Computed values

| compound | space group | system | method | remark | result | experimental value |
|---|---|---|---|---|---|---|
| InAl<sub>2</sub>N<sub>3</sub> | Cm | +1.6% equibiaxial strain in (100) | PET-OMat-S+D3(BJ) (machine-learned potential) | - | mean atomic volume 12.2 Å³ per atom | - |
| TiSiO<sub>4</sub> | Cmmm | - | WC | - | conduction-band effective mass 0.82 mₑ | - |
| BaSrTi2O6 | P4/mmm | - | HSE06 hybrid DFT | - | theoretical E<sub>g</sub>^dir 3.367 eV | BaSrTi2O6 (alloy, Pm-3m): smallest direct gap = 3.96 eV (film, optical transmittance) |
| Al<sub>4</sub>HfGeSi<sub>2</sub>O<sub>14</sub> | Cm | - | WC | - | theoretical E<sub>g</sub>^dir 3.830 eV | - |
| Co<sub>3</sub>Pd<sub>5</sub>Ni<sub>2</sub> | P3m1 | uniaxial [11-20] strain of -1.5% | DFT (PBE) | - | D(E) averaged from about 0.2 eV below to about 0.2 eV above E<sub>F</sub> 1.345 states/eV per atom; electron spin polarization in an energy window around E<sub>F</sub> -67.17 %; largest local magnetic moment (spin contribution) 2.010 μB; elastic strain energy 2.022 meV atom⁻¹; uniaxial stress (tension positive) -3.307 GPa | - |
| HfTaSe<sub>4</sub> | C2/m | -1% equibiaxial strain in (001) | PBE+D3(BJ) | - | D(E) averaged from about 0.2 eV below to about 0.2 eV above E<sub>F</sub> 0.346 states/eV per atom; elastic strain energy 1.345 meV atom⁻¹; mean biaxial stress (tension positive) -0.970 GPa | - |
| rutile GeO<sub>2</sub> | - | uniaxial [001] strain of -0.75% | DFT (PBEsol) | - | mean atomic volume 9.4 Å³ per atom | unstrained GeO2 (P42/mnm): volume = 9.23 Å³/atom (diffraction) |
| Na2GeO3 | Cmc21 | -3% biaxial strain in the (001) plane | WC | - | harmonic mean of the directional hole effective masses 3.342 mₑ | - |
| TlGaSSe | - | nanosheet | r2SCAN meta-GGA | doubtful | electron affinity 4.50 eV | - |
| Ba2TiSnO6 | P4/mmm | - | LAK | doubtful | conduction-band effective mass 0.78 mₑ | - |
| Cs<sub>4</sub>AgF<sub>5</sub> | C2/m | - | DFT (PBE) | - | conduction-band effective mass 0.76 mₑ | - |
| ScIn<sub>2</sub>GaN<sub>4</sub> | Cm | in the AlIn<sub>2</sub>GaN<sub>4</sub> lattice | DFT (PBE) | - | lowest zone-centre optic mode frequency (negative when imaginary) 81.87 cm^-1 | - |
| PbMg<sub>2</sub>I<sub>6</sub> | R3m | - | PBE+D3(BJ) | - | crystal density 5.212 g/cc; mean distance to the closest neighbouring atom 3.027 Å; cell length a 4.228 Å; c-axis length 62.79 Å; avg. NN distance at the Mg site (6 neighbors) 2.940 Å | - |
| HfSn2SiO8 | P3m1 | - | r2SCAN meta-GGA | doubtful: it includes the strain energy of another functional's geometry | heat of formation -2.23 eV per atom | - |
| TiGe | F-43m | in the SnGe lattice | DFT (PBE) | - | mean distance to the closest neighbouring atom 2.691 Å; avg. NN distance at the Ti site (4 neighbors) 2.691 Å | - |
| Ta<sub>2</sub>NbWO<sub>8</sub> | Imm2 | - | DFT (PBEsol) | - | D(E) averaged from about 0.4 eV below to about 0.4 eV above E<sub>F</sub> 0.396 states/eV per atom; G<sub>H</sub> 102.2 GPa; Young's modulus (Voigt–Reuss–Hill average) 272.3 GPa | - |
| KNaNiF<sub>4</sub> | I4mm | uniaxial [110] strain of +1% | DFT (PBEsol) | - | ⟨ε<sub>⊥</sub>⟩ -0.336 % | - |
| tetragonal perovskite BaTiO<sub>3</sub> | - | +2.4% equibiaxial strain in (100) | PBE+U | without LO-TO splitting | maximum zone-center phonon frequency (no LO-TO splitting) 468 cm^-1 | unstrained BaTiO3 (tetragonal perovskite, P4mm): highest zone-centre phonon = 520 cm⁻¹ (powder, 300 K, Raman spectroscopy) |
| B2PN | P-4m2 | - | GFN1-xTB (tight binding) | - | K<sub>0</sub> 235 GPa | - |
| CoPdCu | P-3m1 | - | EAM (force field) | - | mean atomic volume 12.8 Å³ per atom | - |
| La4Zr3O12 | R-3 | - | MACE-MPA-0 (machine-learned potential) | - | K<sub>0</sub> 136 GPa | - |
| GaYO3 | R-3c | on the lattice of GaInO3 | revPBE | - | theoretical energy gap 4.10 eV | - |
| MgS2 | R-3m | +1.5% shear strain between [0001] and [1-100] | DFT (PBEsol) | without LO-TO splitting | maximum zone-center phonon frequency (no LO-TO splitting) 508 cm^-1 | - |
| MgZnO<sub>2</sub> | P3m1 | - | DFT (PBEsol) | doubtful | harmonic mean of the directional hole effective masses 0.743 mₑ | - |
| Sc<sub>4</sub>InN<sub>5</sub> | I4/m | - | optB88-vdW | doubtful: it includes the strain energy of another functional's geometry | heat of formation -1.76 eV per atom | - |
| BaPb<sub>2</sub>Ti<sub>3</sub>O<sub>9</sub> | Cmmm | - | DFT (PBE) | doubtful | conduction-band effective mass 0.65 mₑ | - |
| In<sub>2</sub>GaB<sub>3</sub>N<sub>6</sub> | Cm | - | DFT (PBEsol) | - | theoretical E<sub>g</sub>^dir 1.436 eV | - |
| Ba<sub>2</sub>PbSnO<sub>6</sub> | Fm-3m | - | DFT (PBEsol) | - | lowest zone-centre optic mode frequency (negative when imaginary) -131.9 cm^-1 | - |
| WRu2 | P-3m1 | on the lattice of WMo2 | PET-OMat-S (machine-learned potential) | without LO-TO splitting | maximum zone-center phonon frequency (no LO-TO splitting) 189 cm^-1 | - |
| 3C-SiC | F-43m | +2% biaxial strain in the (001) plane, other dimensions held | DFT (PBEsol) | - | mean distance to the closest neighbouring atom 1.913 Å; shortest Si nearest-neighbour distance 1.913 Å; longest Si–neighbour distance in the first coordination sphere 1.913 Å | - |
| LiInO<sub>2</sub> | I4<sub>1</sub>/amd | +1.2% equibiaxial strain in (001) | DFT (PBEsol) | - | elastic strain energy 2.003 meV atom⁻¹; mean biaxial stress (tension positive) 2.559 GPa | - |
| MgCd<sub>3</sub>Cu<sub>2</sub>O<sub>6</sub> | P3m1 | +1.6% equibiaxial strain in (0001), other strain components zero | r2SCAN meta-GGA | - | D(E) averaged from about 0.4 eV below to about 0.4 eV above E<sub>F</sub> 0.271 states/eV per atom; elastic strain energy 4.674 meV atom⁻¹; mean biaxial stress (tension positive) 3.633 GPa | - |